{"compound": "tetragonal LaIrIn5", "space_group": "No. 123", "system": "+1.6% equibiaxial strain in (001), other strain components zero", "method": "PBE", "density of states within about 0.2 eV of the Fermi energy [states/eV per atom]": 0.340, "total energy per atom referenced to zero strain [meV/atom]": 6.187, "mean in-plane stress σ∥ (positive = tensile) [GPa]": 2.382}
{"compound": "orthorhombic NbWTi2O8", "space_group": "No. 44", "method": "PBE", "maximum first-shell Ti–neighbour separation r_max [Å]": 2.055}
{"compound": "orthorhombic La2TiO5", "space_group": "No. 62", "system": "-1% isotropic strain within the (001) plane", "method": "PBEsol", "maximum first-shell La–neighbour separation r_max [Å]": 2.552, "out-of-plane strain normal to (001) [%]": 1.340}
{"compound": "orthorhombic TiTaNbMo3", "space_group": "No. 35", "method": "revPBE", "density of states within about 0.2 eV of the Fermi energy [states/eV per atom]": 0.899}
{"compound": "hexagonal SnPF", "space_group": "No. 187", "method": "rVV10", "density of states within about 0.2 eV of the Fermi energy [states/eV per atom]": 0.320, "Fermi velocity averaged over the Fermi surface [10⁵ m/s]": 7.841}
{"compound": "monoclinic Si5GeN8", "space_group": "No. 6", "system": "-1.5% isotropic strain within the (001) plane", "method": "PBE", "CBM effective mass [m₀]": 0.47}
{"compound": "Ti2SSe3", "system": "isolated sheet, uniaxially strained in-plane by -1.5%, normal to a shortest lattice vector", "method": "LDA", "total energy per atom referenced to zero strain [meV/atom]": 2.063, "uniaxial stress (tension positive) [N/m]": -0.972}
{"compound": "2H delafossite copper aluminum oxide", "system": "+2.4% isotropic strain within the (0001) plane", "method": "r2SCAN", "minimum optical phonon frequency ω_min at the Γ point (imaginary modes negative) [1/cm]": 75.48, "average high-frequency dielectric constant": 5.109, "measured": "unstrained CuAlO2 (R-3m): electronic permittivity 3.6 (single crystal, along c, refractive index from interference fringes)"}
{"compound": "orthorhombic Rb2PbO3", "space_group": "No. 36", "system": "-1% isotropic strain within the (001) plane", "method": "revPBE+D3(BJ)", "calculated minimum direct energy gap [eV]": 1.452}
{"compound": "CdZn3Se3Te", "space_group": "Pmm2", "system": "+1.8% shear strain between [010] and [100]", "method": "PBE0@PBE", "calculated minimum direct energy gap [eV]": 2.308}
{"compound": "trigonal NbCo2", "space_group": "No. 164", "method": "MACE-MPA-0 (machine-learned potential)", "volume per atom [Å³/atom]": 13.7, "measured": "NbCo2 (Fd-3m): volume 12.95 Å³/atom (diffraction)"}
{"compound": "hexagonal TaNbTiN3", "space_group": "No. 189", "method": "PBEsol", "formation energy [eV atom⁻¹]": -1.49}
{"compound": "SnPSe3", "space_group": "C2/m", "method": "rev-vdW-DF2", "formation energy [eV atom⁻¹]": -0.20}
{"compound": "orthorhombic HfNb3O8", "space_group": "No. 71", "system": "at p = 3 GPa", "method": "MACE-MPA-0 (machine-learned potential)", "volume per atom [Å³/atom]": 12.2}
{"compound": "SbB3N4", "space_group": "Pm", "system": "on the lattice of AlB3N4", "method": "vdW-DF-cx", "density of states within about 0.2 eV of the Fermi energy [states/eV per atom]": 0.093}
{"compound": "ScGaN2", "space_group": "Imma", "method": "PET-OMAD-S (machine-learned potential)", "formation energy [eV atom⁻¹]": -1.09}
{"compound": "Pt2IrNiSi4", "space_group": "Pm", "system": "-1.5% uniaxial strain along [001]", "method": "PBE", "lattice constant a [Å]": 5.463, "cell length b [Å]": 3.551, "lattice parameter c [Å]": 5.910, "crystal density [g/cm3]": 10.91, "mean nearest-neighbor separation [Å]": 2.391, "shortest Ni nearest-neighbour distance [Å]": 2.365}
{"compound": "trigonal GaAlCO", "space_group": "No. 156", "system": "uniaxially strained by +2.4% along [0001]", "method": "MACE-MPA-0 (machine-learned potential)", "remark": "doubtful: it relaxed to a cell whose proportions differ from the given one's by over 8%", "total energy per atom referenced to zero strain [meV/atom]": 1.020, "longitudinal stress in uniaxial tension (+) or compression (−) [GPa]": 0.893}
{"compound": "tetragonal EuVO2S", "space_group": "No. 123", "method": "MACE-MPA-0 (machine-learned potential)", "minimum optical phonon frequency ω_min at the Γ point (imaginary modes negative) [1/cm]": -144.4}
{"compound": "GaAlNAs", "space_group": "P3m1", "system": "-0.75% uniaxial strain along [0001]", "method": "PBE", "volume per atom [Å³/atom]": 16.5}
{"compound": "cubic K3CuO2", "space_group": "No. 224", "system": "at p = 4 GPa", "method": "PBEsol", "volume per atom [Å³/atom]": 16.9}
{"compound": "tetragonal LaCoPtSi2", "space_group": "No. 119", "method": "PBEsol", "volume per atom [Å³/atom]": 16.8}
{"compound": "orthorhombic HfZr3O8", "space_group": "No. 65", "method": "PBE", "volume per atom [Å³/atom]": 13.0}
{"compound": "trigonal Ru3Co2", "space_group": "No. 164", "method": "PBE", "crystal density [g/cm3]": 10.15, "mean nearest-neighbor separation [Å]": 2.411, "lattice constant a [Å]": 3.976, "lattice parameter c [Å]": 5.030, "mean Co-site bond distance (CN = 11) [Å]": 2.543}
{"compound": "L21 LaAg2In", "system": "+1.5% isotropic strain within the (110) plane", "method": "PBE", "density of states within about 0.2 eV of the Fermi energy [states/eV per atom]": 0.419, "Fermi velocity averaged over the Fermi surface [10⁵ m/s]": 5.918, "total energy per atom referenced to zero strain [meV/atom]": 2.724, "mean in-plane stress σ∥ (positive = tensile) [GPa]": 1.190}
{"compound": "rhombohedral Mg2CdZn2O5", "space_group": "No. 160", "system": "uniaxially strained by -3% along [0001]", "method": "r2SCAN", "CBM effective mass [m₀]": 0.26}
{"compound": "orthorhombic YSc2N3", "space_group": "No. 63", "method": "PBE", "bulk elastic modulus [GPa]": 179}
{"compound": "tetragonal HfTaN2", "space_group": "No. 123", "method": "PW91", "density of states within about 0.2 eV of the Fermi energy [states/eV per atom]": 0.378, "Fermi velocity averaged over the Fermi surface [10⁵ m/s]": 9.765}
{"compound": "PbCdSTe", "space_group": "P4/mmm", "method": "PBE", "volume per atom [Å³/atom]": 28.6}
{"compound": "trigonal Mg5ZnO6", "space_group": "No. 157", "system": "at p = 10 GPa", "method": "PBEsol", "static relative permittivity": 7.0}
{"compound": "Nb2WMoSi8", "space_group": "Cmm2", "method": "PET-OMAD-S (machine-learned potential)", "volume per atom [Å³/atom]": 13.9}
{"compound": "orthorhombic Ta3NbO10", "space_group": "No. 38", "system": "at p = 3 GPa", "method": "PBEsol", "volume per atom [Å³/atom]": 16.6}